Crystal, Space group, Case, experiment, Theory, Remark, Result
Cd₂O₆SnTi, No. 146, -, -, GGA-PBEsol, -, conduction-band effective mass 0.32 m_0
InSe₄Ta₄Te₄, No. 216, "(001) surface, 16.5 Å film", -, PET-OMAD-S (machine-learned potential), -, surface energy σ 0.32 J/m^2
ClRe₃Se₄, No. 2, "freestanding sheet, 1 layer", -, PBE+D3(BJ), -, IP 6.30 eV
chalcopyrite silver thiogallate, -, "(110) surface, 6.0 Å film", "bulk AgGaS2 (chalcopyrite, I-42d): band gap = 2.7 eV (298 K)", r²SCAN, -, calculated minimum direct energy gap 2.357 eV
BiMg₂, No. 38, "(010) surface, 7.1 Å film", -, r²SCAN, -, electronic DOS in a window of about ±0.2 eV centered on the Fermi energy 0.420 states/eV per atom
NaSbTe₂, No. 156, "(11-20) surface, 13.0 Å film", "bulk NaSbTe2 (alloy, Fm-3m): band gap = 0.47 eV", HSE06@PBE, "doubtful: the cells may differ in a second way, such as a distortion that only some of them made, so their differences needn't come from the stated change", calculated minimum direct energy gap 1.104 eV
AlScInN3, P3m1, "neutral H interstitial, 24-atom cell", -, GGA-PBE, -, max. displacement of host atoms 0.230 Å
aluminum thiophosphate, No. 82, "substitutional Ge on the P site, 12.5% Ge", -, GGA-PBEsol, doubtful, net μ_spin per cell 0.497 Bohr magnetons; maximum local spin moment 0.046 Bohr magnetons